First-principles data

HSE06+D3(BJ) run on BiAsTe₂S [P2/m] finished: theoretical min. direct gap = 0.372 eV, directionally averaged hole effective mass (harmonic mean) = 0.108 m_e
WC run on LiTiNO [P-6m2], on the lattice of LiZrNO finished: theoretical min. direct gap = 0.495 eV
DD-RSH-CAM run on beryllium selenide (BeSe) [P4₂/mnm] finished: theoretical min. direct gap = 4.736 eV [experiment: BeSe (zincblende, F-43m): smallest direct gap = 5.5 eV (direct gap at zone centre)]
HSE06 run on Na₃SbS₂Se₂ [Fmm2] finished: theoretical min. direct gap = 2.558 eV
DD-r2SCANH+SOC run on Hf2SnS4Se2 [Cm] finished: theoretical min. direct gap = 1.639 eV
DD-RSH-CAM run on hexagonal dilithium peroxide, (0001)-plane biaxial strain: -0.8% finished: theoretical min. direct gap = 6.970 eV [experiment: unstrained LiO (P63/mmc): optical gap = 3.0 eV (powder, 295 K, UV/Vis diffuse reflectance)]
r2SCAN+rVV10 run on W3Se2Te4 [P-6m2], -1.6% uniaxial strain along [0001] finished: theoretical min. direct gap = 0.446 eV
r2SCAN+SOC run on Sn₃HfO₈ [P4̄m2], P = 2.5 GPa finished: theoretical min. direct gap = 3.299 eV
HSE06 run on Ag2H6P2IBr [Pm] finished: theoretical min. direct gap = 3.453 eV
DD-RSH-CAM run on Ga₄Se₃S₅ [P1], (001)-plane biaxial strain: +2.4% finished: theoretical min. direct gap = 2.208 eV
r2SCAN run on B₃As₂Sb [Imm2], under uniaxial strain of +3% in the [010] direction, other dimensions fixed finished: theoretical min. direct gap = 1.325 eV
r2SCANh run on Sb₂Se₂Te [R3m] finished: theoretical min. direct gap = 0.741 eV
RS-DDH run on AgZnCl₃ [Cmc2₁] finished: theoretical min. direct gap = 5.014 eV
GW (G₀W₀@PBE) run on ScSeCl [F4̄3m] finished: theoretical min. direct gap = 2.646 eV, median energy of optical excitations = 5.235 eV
r2SCAN run on Pb₂BiNbO₆ [C2/m] finished: theoretical min. direct gap = 2.135 eV
r2SCANh+SOC run on Ba₂CuAgCd₂S₅ [Cm], ε_biax = +2.25% in the (001) plane, all other strains zero finished: theoretical min. direct gap = 1.846 eV, elastic strain energy = 9.048 meV/atom, avg. in-plane stress (+ = tension) = 2.567 GPa